Computed values

Formula  Space group  System  Method  Result  experiment
1T-FeCl2  P-3m1  initial structure: C2/m  PBEsol  magnetization M 1.33 Bohr magnetons per atom  FeCl2 (R-3m): saturation moment per atom 1.467 μB (single crystal, in a saturating field, 4.2 K, saturation magnetisation above the metamagnetic transition)
tetragonal InPbSe2  P4/mmm  -  revPBE+D3(BJ)  calculated VBM–CBM gap 0.00 eV  -
monoclinic CdCuO2  P21/m  -  MACE-MPA-0 (machine-learned potential)  average volume per atom 13.7 Å³ per atom  -
33R-SiC  -  uniaxially strained by -1% along [1-100]  GFN1-xTB (tight binding)  hole eff. mass (directional harmonic avg.) 1.057 m_0  unstrained SiC (phase not stated): hole mass 1 m_e (mean value)
Sb2SeTe2  -  sheet, -0.5% biaxial strain in its plane  HSE06@PBE  ionization potential 5.11 eV  -
orthorhombic CrSBr  Pmmn  -  rev-vdW-DF2  E_f -0.90 eV per atom  -
anatase TiO2  I41/amd  -1.5% biaxial strain in the (100) plane  HSE06  calculated VBM–CBM gap 3.62 eV  unstrained TiO2 (anatase, I41/amd): band gap 3.2 eV (bulk value)
tetragonal Pb2HfZrO6  P4/mmm  -  r²SCAN  density ρ 9.090 g/cm³; average nearest-neighbour interatomic distance 2.240 Å; cell parameter a 4.145 Å; cell length c 8.293 Å; ⟨d⟩ from the Pb site to its 12 NNs 2.932 Å  -
orthorhombic TaNb3C4  Pmmm  uniaxially strained by +1.5% along [001]  PBEsol  D(E) averaged from about 0.2 eV below to about 0.2 eV above E_F 0.338 states/eV per atom; strain energy per atom 3.472 meV/atom; σ (uniaxial, tension positive) 6.682 GPa  -
GeAs2S2Te2  I-4m2  on the lattice of GeSb2S2Te2  r²SCAN  average nearest-neighbour interatomic distance 2.776 Å; ⟨d⟩ from the As site to its 6 NNs 2.847 Å  -
cubic double perovskite Ba2AgO6I  -  under 6 GPa  PBE+D3(BJ)  average volume per atom 14.7 Å³ per atom  -
PdNi3Ge4  Pm  -2.4% biaxial strain in the (010) plane  PBEsol  cell parameter a 5.327 Å; b-axis lattice constant 3.565 Å; cell length c 5.726 Å; density ρ 8.751 g/cm³; average nearest-neighbour interatomic distance 2.353 Å; minimum first-shell coordination distance d_min of Ni 2.289 Å  -
Sc3Al2N5  R-3m  +1.2% biaxial strain in the (0001) plane  PBE  calculated VBM–CBM gap 0.46 eV  -
rock-salt KH  -  -  SevenNet-0 (machine-learned potential)  average volume per atom 23.0 Å³ per atom  volume 23.15 Å³/atom (diffraction)
Re3Ir  I4/mmm  -2% biaxial strain in the (001) plane  PBE  D(E) averaged from about 0.2 eV below to about 0.2 eV above E_F 0.726 states/eV per atom; average Fermi velocity 5.773 10⁵ m/s; strain energy per atom 25.84 meV/atom; average in-plane stress (tensile positive) -14.40 GPa  -
tetragonal TiHfCN  P4/mmm  uniaxially strained by +1.6% along [001]  PBEsol  cell parameter a 3.143 Å; cell length c 4.440 Å; density ρ 9.554 g/cm³; average nearest-neighbour interatomic distance 2.220 Å; minimum first-shell coordination distance d_min of Hf 2.220 Å; longest Hf bond length in the first coordination shell 2.223 Å  -